| compound | symmetry | case | functional | result | expt. |
|---|---|---|---|---|---|
| WAl5 | #155 | - | r²SCAN | unit cell dimension a 4.893 Å; unit-cell edge length c 13.13 Å; ρ_calc 5.835 g/cc; mean nearest-neighbour distance 2.712 Å; shortest W–neighbor distance in the first coordination shell 2.716 Å; longest W bond length in the first coordination shell 2.825 Å | WAl5 (P63): density = 5.742 g/cm³ (X-ray) |
| Ir12Co2Ru | #87 | - | r²SCAN | unit cell dimension a 6.025 Å; unit-cell edge length c 11.46 Å; ρ_calc 20.16 g/cc; mean nearest-neighbour distance 2.679 Å | - |
| MnFe2Si | #225 | - | GGA-PBEsol | unit cell dimension a 5.522 Å; ρ_calc 7.683 g/cc; mean nearest-neighbour distance 2.391 Å | a = 5.663 Å (L21, 298 K) |
| TlSe-type InGaSe2 | #140 | at 2 GPa | r²SCAN | unit cell dimension a 7.928 Å; unit-cell edge length c 6.258 Å; ρ_calc 5.783 g/cc; mean nearest-neighbour distance 2.598 Å; shortest Se–neighbor distance in the first coordination shell 2.421 Å; longest Se bond length in the first coordination shell 2.421 Å | InGaSe2 (I4/mcm) at ambient pressure: a = 8.051, c = 6.317 Å (X-ray diffraction) |
| PbZn2SeTe2 | #156 | - | r²SCAN | unit cell dimension a 4.244 Å; unit-cell edge length c 12.02 Å; ρ_calc 5.955 g/cc; mean nearest-neighbour distance 2.665 Å | - |
| TiPt3Al5 | #44 | - | r²SCAN | unit cell dimension a 4.219 Å; b-axis lattice constant 12.51 Å; unit-cell edge length c 5.949 Å; ρ_calc 8.126 g/cc; mean nearest-neighbour distance 2.560 Å; shortest Ti–neighbor distance in the first coordination shell 2.562 Å | - |
| NiGeO3 | #148 | R-3 order with 25% unlike pairs | HSE | unit cell dimension a 4.919 Å; unit-cell edge length c 13.73 Å; ρ_calc 6.210 g/cc; mean nearest-neighbour distance 1.890 Å | - |
| orthorhombic BaTiO3 | - | - | HSE | unit cell dimension a 3.941 Å; b-axis lattice constant 5.711 Å; unit-cell edge length c 5.753 Å; ρ_calc 5.982 g/cc; mean nearest-neighbour distance 2.047 Å; shortest Ba–neighbor distance in the first coordination shell 2.757 Å | a = 3.99, b = 5.669, c = 5.682 Å (diffraction, on the paper's own axes); BaTiO3 (perovskite, P4mm): density = 6 g/cm³ (approximate) |
| W2Re2S5Te3 | #156 | -2% biaxial strain in the (0001) plane | r2SCAN+D3(BJ) | unit cell dimension a 3.170 Å; unit-cell edge length c 26.73 Å; ρ_calc 9.159 g/cc; mean nearest-neighbour distance 2.500 Å; shortest Te–neighbor distance in the first coordination shell 2.695 Å; longest Te bond length in the first coordination shell 2.793 Å | - |
| Ge2Ga2Te5 | #164 | -1% biaxial strain in the (0001) plane | r2SCAN+rVV10 | unit cell dimension a 4.043 Å; unit-cell edge length c 16.94 Å; ρ_calc 6.391 g/cc; mean nearest-neighbour distance 2.804 Å; shortest Ge–neighbor distance in the first coordination shell 2.871 Å; longest Ge bond length in the first coordination shell 2.941 Å | - |
| Ag2PdSn | #11 | - | r²SCAN | unit cell dimension a 4.917 Å; b-axis lattice constant 4.747 Å; unit-cell edge length c 6.097 Å; ρ_calc 10.29 g/cc; mean nearest-neighbour distance 2.814 Å; ∠(a, c) of the conventional cell 90.52 ° | - |
| Sn4C2TeSe | #187 | at 9 GPa | r²SCAN | unit cell dimension a 3.622 Å; unit-cell edge length c 13.10 Å; ρ_calc 7.874 g/cc; mean nearest-neighbour distance 2.555 Å; shortest C–neighbor distance in the first coordination shell 2.436 Å; longest C bond length in the first coordination shell 2.438 Å | - |
| LiAgC2 | #187 | -1.5% biaxial strain in the (0001) plane | HSE | unit cell dimension a 3.772 Å; unit-cell edge length c 5.332 Å; ρ_calc 3.509 g/cc; mean nearest-neighbour distance 1.696 Å; shortest Ag–neighbor distance in the first coordination shell 2.048 Å; longest Ag bond length in the first coordination shell 2.048 Å | - |
| InAl3BAs5 | R3m | - | r²SCAN | unit cell dimension a 3.961 Å; unit-cell edge length c 48.99 Å; ρ_calc 4.350 g/cc; mean nearest-neighbour distance 2.369 Å | - |
| Sn5S6Te4 | P3m1 | -1.6% biaxial strain in the (0001) plane | r2SCAN+D3(BJ) | unit cell dimension a 3.769 Å; unit-cell edge length c 31.84 Å; ρ_calc 5.496 g/cc; mean nearest-neighbour distance 2.681 Å; shortest Te–neighbor distance in the first coordination shell 2.881 Å; longest Te bond length in the first coordination shell 2.891 Å | - |
| Sn3Ge4S3Se4 | #160 | - | GGA-PBEsol | unit cell dimension a 3.964 Å; unit-cell edge length c 69.41 Å; ρ_calc 5.585 g/cc; mean nearest-neighbour distance 2.746 Å | - |
| ZrTaSe2Te2 | P-3m1 | - | r2SCAN+D3(BJ) | unit cell dimension a 3.735 Å; unit-cell edge length c 12.98 Å; ρ_calc 7.256 g/cc; mean nearest-neighbour distance 2.739 Å; shortest Ta–neighbor distance in the first coordination shell 2.796 Å; longest Ta bond length in the first coordination shell 2.796 Å | - |
| hexagonal Ni2In | - | - | r²SCAN | unit cell dimension a 4.268 Å; unit-cell edge length c 5.190 Å; ρ_calc 9.418 g/cc; mean nearest-neighbour distance 2.508 Å; minimum Ni–neighbor distance d_min 2.464 Å | a = 4.18, c = 5.13 Å (B82) |
| CoPd | #166 | at 3 GPa | GGA-PBEsol | unit cell dimension a 2.626 Å; unit-cell edge length c 12.62 Å; ρ_calc 10.93 g/cc; mean nearest-neighbour distance 2.593 Å; shortest Pd–neighbor distance in the first coordination shell 2.593 Å; longest Pd bond length in the first coordination shell 2.626 Å | - |
| RuRhCo2Al4 | I4/mmm | -0.75% biaxial strain in the (001) plane | r²SCAN | unit cell dimension a 4.091 Å; unit-cell edge length c 11.63 Å; ρ_calc 7.333 g/cc; mean nearest-neighbour distance 2.495 Å; shortest Ru–neighbor distance in the first coordination shell 2.539 Å; longest Ru bond length in the first coordination shell 2.539 Å | - |
| CSi5 | #155 | +0.5% biaxial strain in the (0001) plane | HSE | unit cell dimension a 6.196 Å; unit-cell edge length c 17.58 Å; ρ_calc 2.599 g/cc; mean nearest-neighbour distance 2.033 Å; shortest C–neighbor distance in the first coordination shell 1.739 Å; longest C bond length in the first coordination shell 1.739 Å | - |
| Pt7In3 | #12 | - | r²SCAN | unit cell dimension a 14.58 Å; b-axis lattice constant 4.081 Å; unit-cell edge length c 5.724 Å; ρ_calc 17.15 g/cc; mean nearest-neighbour distance 2.797 Å; ∠(a, c) of the conventional cell 103.5 ° | - |
| Pt3Ag7 | #12 | -0.75% biaxial strain in the (001) plane | r²SCAN | unit cell dimension a 14.44 Å; b-axis lattice constant 4.028 Å; unit-cell edge length c 5.751 Å; ρ_calc 13.55 g/cc; mean nearest-neighbour distance 2.824 Å; shortest Pt–neighbor distance in the first coordination shell 2.793 Å | - |
| Mn4FePtNi4 | #83 | - | GGA-PBEsol | unit cell dimension a 6.628 Å; unit-cell edge length c 2.772 Å; ρ_calc 9.622 g/cc; mean nearest-neighbour distance 2.469 Å | - |